DFT results

According to PBE, SnGe5Si2 in Cm has a lattice constant a of 8.206 Å, a lattice constant b of 8.201 Å, a lattice constant c of 7.078 Å and a β of the conventional cell of 125.3 °.
At the r²SCAN level, TaSiC2 in P3m1 shows a lattice constant a of 3.210 Å and a lattice constant c of 5.523 Å.
According to r²SCAN+D3(BJ), a Br substitutional on S (next to 3 Mo) in ZrMoS4 in P-6m2 (1 of 16 replaced) has a lattice constant a of 3.382 Å, a lattice constant c of 12.29 Å, a mean distance from the doped site to its 3 nearest neighbours of 2.640 Å and a change in volume per atom of 1.379 %.
According to PBE, a Ga substitutional on Cd in ordered Cd0.5Zn0.5Te in R3m (1 of 7 replaced) has a lattice constant a of 4.503 Å, a lattice constant c of 22.38 Å, a mean distance from the doped site to its 4 nearest neighbours of 2.755 Å and a change in volume per atom of -0.107 %.
According to PBE, RhCo2 in P-3m1 has a lattice constant a of 2.612 Å, a lattice constant c of 6.263 Å, a density of 9.905 g/cm³, a mean distance to the nearest neighbour of 2.514 Å and a shortest distance between two atoms of 2.465 Å.
According to LDA, TaNbC2 in R-3m has a lattice constant a of 3.130 Å and a lattice constant c of 15.35 Å.
According to PBEsol, a (0001) film of AgMg3 (thickness ≈ 12 Å) has a lattice constant a of 6.115 Å, a mean distance to the nearest neighbour of 2.943 Å and a height between the outermost atoms of 9.974 Å.
According to PBE, a Nb substitutional on Zr in tetragonal zirconium(IV) oxide (1 of 8 replaced) has a lattice constant a of 3.619 Å, a lattice constant c of 5.252 Å, a mean distance from the doped site to its 4 nearest neighbours of 2.008 Å and a change in volume per atom of -0.763 %.
At the PBE level, Mg2CdZnO4 in P3m1 shows a lattice constant a of 3.362 Å and a lattice constant c of 10.92 Å.
At the PBE level, a Sb substitutional on Si (site 2 of 4) in ordered Sn0.2Si0.8C in R3m (1 of 12 replaced) shows a lattice constant a of 3.240 Å, a lattice constant c of 39.66 Å, a mean distance from the doped site to its 4 nearest neighbours of 2.181 Å and a change in volume per atom of 3.221 %.
According to r²SCAN, a Zn substitutional on Mg in magnesium silicon nitride in R-3m (1 of 7 replaced) has a lattice constant a of 2.825 Å, a lattice constant c of 14.58 Å, a mean distance from the doped site to its 6 nearest neighbours of 2.164 Å and a change in volume per atom of 0.350 %.
According to r²SCAN, a Ga substitutional on Cd in SrCd2PAs in P4mm (1 of 12 replaced) has a lattice constant a of 4.437 Å, a lattice constant c of 7.064 Å, a mean distance from the doped site to its 8 nearest neighbours of 2.894 Å and a change in volume per atom of -0.603 %.
According to PBE, an Al substitutional on Si (site 3 of 5) in PbSi5C6 in P3m1 (1 of 15 replaced) has a lattice constant a of 3.195 Å, a lattice constant c of 15.99 Å, a mean distance from the doped site to its 4 nearest neighbours of 2.031 Å and a change in volume per atom of 0.717 %.
At the PBE+D3(BJ) level, ordered Sb2S1.5Se1.5 in P2/m shows a lattice constant a of 6.809 Å, a lattice constant b of 3.945 Å, a lattice constant c of 9.563 Å, a density of 5.302 g/cm³, a mean distance to the nearest neighbour of 2.726 Å and a β of the conventional cell of 90.91 °.
At the r²SCAN level, In3P2As in Imm2 shows a lattice constant a of 4.222 Å, a lattice constant b of 12.67 Å, a lattice constant c of 5.973 Å, a density of 5.003 g/cm³, a mean distance to the nearest neighbour of 2.570 Å and a mean distance from As to its 4 nearest neighbours of 2.632 Å.
According to PBE+D3(BJ), ordered W0.5Mo0.5Te2 in Pmn21 has a lattice constant a of 3.476 Å, a lattice constant b of 6.291 Å, a lattice constant c of 13.31 Å, a density of 9.012 g/cm³, a mean distance to the nearest neighbour of 2.731 Å and a mean spacing of the layers of 6.657 Å.
According to PBEsol, a Ga substitutional on As in Na2MnCoAs2 in P-4m2 (1 of 8 replaced) (remark: doubtful) has a lattice constant a of 3.897 Å, a lattice constant c of 6.990 Å, a mean distance from the doped site to its 4 nearest neighbours of 2.407 Å and a change in volume per atom of 0.760 %.
According to PBEsol, Zn substituting for Al in GaAlN2 in P3m1 (25% Zn) has a lattice constant a of 3.159 Å, a lattice constant c of 5.132 Å, a mean distance from the doped site to its 4 nearest neighbours of 1.997 Å and a change in volume per atom of 1.572 %.
According to PBE, half-Heusler LuPtBi in F-43m has a lattice constant a of 6.676 Å, a density of 12.93 g/cm³, a mean distance to the nearest neighbour of 2.891 Å and a shortest distance between two atoms of 2.891 Å. As measured, it has a = 6.58 Å (half-Heusler (MgAgAs type), single crystal, X-ray diffraction).
At the PBEsol level, ScAlN2 in Cm shows a lattice constant a of 5.937 Å, a lattice constant b of 10.25 Å, a lattice constant c of 4.653 Å, a density of 3.516 g/cm³, a mean distance to the nearest neighbour of 1.940 Å and a β of the conventional cell of 90.05 °.
At the PBEsol level, TiAl2 in Cmmm shows a lattice constant a of 3.904 Å, a lattice constant b of 12.07 Å and a lattice constant c of 3.963 Å. When it is measured, a = 3.959, b = 12.094 Å (diffraction, on the paper's own axes).
At the PBEsol level, Fe substituting for Co in Co2ZrSi2 in I4/mmm (25% Fe) shows a lattice constant a of 3.735 Å, a lattice constant c of 9.479 Å, a mean distance from the doped site to its 4 nearest neighbours of 2.212 Å and a change in volume per atom of 0.543 %.
At the PBE+D3(BJ) level, ordered WS1.5Te0.5 in P3m1 shows a lattice constant a of 3.231 Å and a lattice constant c of 12.51 Å.
According to PBEsol, a P substitutional on C in Al2CS in R3m (1 of 7 replaced) has a lattice constant a of 3.486 Å, a lattice constant c of 18.10 Å, a mean distance from the doped site to its 4 nearest neighbours of 2.337 Å and a change in volume per atom of 3.114 %.
According to PBEsol, scandium orthotantalate in Pnc2 has a lattice constant a of 5.125 Å, a lattice constant b of 4.772 Å and a lattice constant c of 5.665 Å.
At the PBE level, a P substitutional on Te in ordered CdS0.5Te0.5 in P-4m2 (1 of 8 replaced) shows a lattice constant a of 4.371 Å, a lattice constant c of 6.265 Å, a mean distance from the doped site to its 4 nearest neighbours of 2.524 Å and a change in volume per atom of -2.184 %.
According to r²SCAN, a Ga substitutional on Si in GeSi2O6 in C2 (25% Ga-doped) has a lattice constant a of 8.647 Å, a lattice constant b of 4.950 Å, a lattice constant c of 5.596 Å, a mean distance from the doped site to its 4 nearest neighbours of 1.824 Å and a change in volume per atom of 3.054 %.
According to PBE, TiSiC2 in P63mc has a lattice constant a of 3.197 Å, a lattice constant c of 10.73 Å, a density of 3.495 g/cm³, a mean distance to the nearest neighbour of 1.943 Å and a shortest distance between two atoms of 1.915 Å.
At the PBE level, YTaGa6 in I4mm shows a lattice constant a of 4.013 Å, a lattice constant c of 17.82 Å, a density of 7.964 g/cm³, a mean distance to the nearest neighbour of 2.831 Å and a shortest distance between two atoms of 2.810 Å.
According to PBEsol, a Sn substitutional on Al in InGa2AlSb4 in Pmm2 (in-plane biaxial strain of -1.6%, (001)-oriented ({001} in the tetragonal setting), 1 of 4 sites doped) has a lattice constant a of 4.333 Å, a lattice constant b of 4.337 Å, a lattice constant c of 12.81 Å, a mean distance from the doped site to its 4 nearest neighbours of 2.835 Å and a change in volume per atom of 1.404 %.
According to r²SCAN, an Ag substitutional on Zn in LiZn3 in P63/mmc (8.33% Ag-doped) has a lattice constant a of 5.455 Å, a lattice constant c of 4.355 Å, a mean distance from the doped site to its 12 nearest neighbours of 2.722 Å and a change in volume per atom of 1.810 %.
According to PBEsol, BaNb3O6 in Cm has a lattice constant a of 7.277 Å, a lattice constant b of 12.16 Å and a lattice constant c of 2.859 Å.